r2SCAN predicts that the (10-10) surface of NiAs-type SnCu (space group P63/mmc) (7.1 Å film) has a work function φ of 4.29 eV.
LDA predicts that the neutral Sb vacancy in a sheet of AsSbSTe2 (with +1.6% equibiaxial in-plane strain applied to a 35-atom cell) (remark: doubtful) has a work function φ of 6.06 eV.
PBE+D3(BJ) gives a two-dimensional (2D) nanosheet of ZrTiSe3Te (space group Pm, No. 6) (1L nanosheet) (remark: doubtful) a work function φ of 5.01 eV.
r2SCAN gives a CoNiCuSn(0 1 0) slab (space group P2_1/m, No. 11) (film thickness 4.3 Å) a work function φ of 4.58 eV.
PBE predicts that a (0001) surface slab of Sb (approximately 15 Å thick, with Bi on the outermost Sb sites) has a work function φ of 3.37 eV.
PBEsol+SOC gives a (111) surface slab of AuGa2 (thickness: approx. 7 Å) a work function φ of 4.20 eV.
PBEsol gives a two-dimensional (2D) nanosheet of VOCl a work function φ of 5.21 eV.
r2SCAN gives a ThBi2(1 0 0) slab (space group P4/nmm, No. 129) (film thickness 9.0 Å) a work function φ of 4.68 eV.
PBE gives a SrAg2(1 1 0) slab (space group Imma, No. 74) (film thickness 6.2 Å) a work function φ of 3.26 eV.
PBEsol gives a CrB-type ZrNi(0 1 0) slab (film thickness 19.7 Å) a work function φ of 3.66 eV.
vdW-DF-cx predicts that a Ni4InSb(11-20) slab (space group P-6m2, No. 187) (film thickness 8.4 Å) has a work function φ of 4.46 eV.
PBE predicts that a Zr2OsCu(1 1 0) slab (space group P4/mmm, No. 123) (film thickness 6.9 Å) has a work function φ of 4.00 eV.
vdW-DF-cx gives a two-dimensional (2D) nanosheet of BAs (space group P6_3/mmc, No. 194) (4 monolayers) a work function φ of 5.08 eV.
PBEsol gives a W2Mo5(1 0 0) slab (space group C2/m, No. 12) (film thickness 14.0 Å) a work function φ of 4.21 eV.
r2SCAN gives a TiAs2(0 1 0) slab (space group Pnnm, No. 58) (film thickness 3.3 Å) a work function φ of 4.26 eV.
r2SCAN gives a WC-type NbN(11-20) slab (film thickness 5.9 Å) a work function φ of 4.11 eV. When NbN (phase not stated) is measured, the work function is 3.92 eV.
LDA gives a two-dimensional (2D) nanosheet of PtSTe (space group P6_3mc, No. 186) (3 monolayers) (remark: doubtful) a work function φ of 4.55 eV.
PBE predicts that a ZrTiGeSi3(1 0 0) slab (space group C2, No. 5) (film thickness 8.6 Å) has a work function φ of 4.03 eV.
PBE predicts that a NbWB2(0 1 0) slab (space group Amm2, No. 38) (film thickness 9.6 Å) has a work function φ of 4.38 eV.
LDA gives a TiGeSi(1 1 0) slab (space group F222, No. 22) (film thickness 4.2 Å) a work function φ of 3.95 eV.
LDA predicts that a GaSb(0 0 1) slab (space group Pa-3, No. 205) (film thickness 11.3 Å) has a work function φ of 4.43 eV. In the lab, GaSb (zincblende, F-43m) shows a work function of 4.76 eV.
PBE predicts that a SnGe(11-20) slab (space group P6_3/mmc, No. 194) (film thickness 4.1 Å) has a work function φ of 4.56 eV.
PBE predicts that an AgO(0 0 1) slab (space group I4_1/a, No. 88) (film thickness 6.9 Å) has a work function φ of 4.33 eV.
PBE gives the (001) surface of rock-salt NbC (space group Fm-3m) (13.3 Å film) a work function φ of 3.69 eV. In the lab, NbC (Fm-3m) shows a work function of 3.8 eV.
PBEsol gives an orthorhombic Mo2C(0 1 0) slab (film thickness 12.1 Å) a work function φ of 3.86 eV. Experiment gives Mo2C (phase not stated) a work function of 4.74 eV.
PBE gives a two-dimensional (2D) nanosheet of PdTaNbSe6 (space group Cm, No. 8) (1L nanosheet) a work function φ of 5.22 eV.
PBEsol gives a Zr6CN5(0 1 0) slab (space group Cmmm, No. 65) (film thickness 13.7 Å) a work function φ of 2.39 eV.
PBEsol predicts that a Nb(1 1 0) slab (film thickness 14.0 Å) has a work function φ of 4.63 eV. Experimentally, it has a work function of 4.63 eV ((110) face).
r2SCAN predicts that a Ti2CuAl3(0 1 0) slab (space group Cm, No. 8) (film thickness 3.8 Å) has a work function φ of 4.04 eV.
PBE predicts that a ZrTiSi4(1 1 0) slab (space group F222, No. 22) (film thickness 6.4 Å) has a work function φ of 3.97 eV.
MS2 predicts that an IrPtSi2(1 0 0) slab (space group Pmn2_1, No. 31) (film thickness 7.1 Å) has a work function φ of 4.98 eV.
PBE predicts that a (001) film of CaGe (about 8 Å thick, with Gd for the outermost Ca) has a work function φ of 2.96 eV.